crystal	symmetry	case	theory	volume [Å³/atom]	experimental value
half-Heusler ZrCoBi	-	-	PET-MAD-S 1.6 (machine-learned potential)	20	-
Hf4PbGeAs6	I-42m	-	HSE06 hybrid DFT	20	-
BaAl2Se2Te2	Cccm	-1% [100] uniaxial strain	PET-OMAD-S (machine-learned potential)	31	-
Pb2Be2SSe3	P3m1	-	PET-OMAD-S (machine-learned potential)	24	-
gahnite (zinc aluminate)	-	-2% equibiaxial strain in (110)	PET-MAD-S 1.6 (machine-learned potential)	9	unstrained ZnAl2O4 (Fd-3m): volume = 9.46 Å³/atom (diffraction)
K2Ba2BiSb	P-4m2	-0.75% biaxial strain in the (100) plane	CHGNet 0.3.0+D3(BJ) (machine-learned potential)	46	-
ScAlN2	P3m1	+1% equibiaxial strain in (11-20)	r2SCAN meta-GGA	13	-
Zn3Ga3Si2TaO14	P321	-	r2SCAN meta-GGA	11	-
Sc3SiC	Pm-3m	-	MS-B86bl	18	-
GaAl5As6	C222	-	PET-MAD-S 1.6+D3(BJ) (machine-learned potential)	23	-
Hg4STe3	Cm	-	DFT-LDA	32	-
HfTiW6	Cmmm	-	r2SCAN meta-GGA	16	-
ZrZnAg	I4mm	-	r2SCAN meta-GGA	18	-
Hf3BC3	P4/mmm	-	HISS	12	-
ScRhCu4	F-43m	-	DFT-LDA	13	-
WMo	Fd-3m	-	r2SCAN meta-GGA	16	-